{"compound": "ordered Mg0.5Zn0.5SnAs2", "space_group": "I-4, No. 82", "method": "rev-vdW-DF2", "remark": "doubtful: the gap is so narrow that the bands may be crossed or inverted", "computed electronic band gap [eV]": 0.03}
{"compound": "CuInSn intermetallic", "space_group": "P2_1/m, No. 11", "method": "hybrid DFT (HSE06)", "computed electronic band gap [eV]": 0.00}
{"compound": "zinc-blende InN", "system": "-1.2% uniaxial strain along [111]", "method": "r2SCAN+D4", "computed electronic band gap [eV]": 0.00, "measured": "unstrained InN (zincblende, F-43m): band gap 0.61 eV (direct)"}
{"compound": "TiRuAl2 intermetallic", "space_group": "F-43m, No. 216", "method": "DFT (LDA)", "computed electronic band gap [eV]": 0.43}
{"compound": "cubic CZr", "system": "-1.5% biaxial strain in the (110) plane", "method": "MS-PBEl", "computed electronic band gap [eV]": 0.00}
{"compound": "Hf3SSe4Te", "space_group": "P3m1, No. 156", "system": "+1% uniaxial strain along [11-20], other dimensions held", "method": "vdW-DF2", "computed electronic band gap [eV]": 0.00}
{"compound": "SrNi2As2", "space_group": "I4/mmm", "system": "+3% biaxial strain in the (100) plane", "method": "HSE12s", "computed electronic band gap [eV]": 0.00, "measured": "unstrained SrNi2As2 (I4/mmm): band gap 0 eV (a metal, no gap)"}
{"compound": "Mg6Hf2ZrIn3 intermetallic", "space_group": "C2/m, No. 12", "system": "at 4 GPa", "method": "hybrid DFT (HSE06)", "computed electronic band gap [eV]": 0.00}